Simulation summary

DFT (PBEsol) run on GeSnTe₂ [#8] finished: volume = 28.6 Å³/atom
GFN1-xTB (tight binding) run on SnGe3 [P-4m2], -1% uniaxial strain along [110] finished: volume = 26.0 Å³/atom
revPBE run on diplatinum silicide [#139] finished: volume = 16.0 Å³/atom; vs measured: volume 15.49 Å³/atom (diffraction)
DFT (PBEsol) run on Ti6GaAl5 [C2/m] finished: volume = 15.7 Å³/atom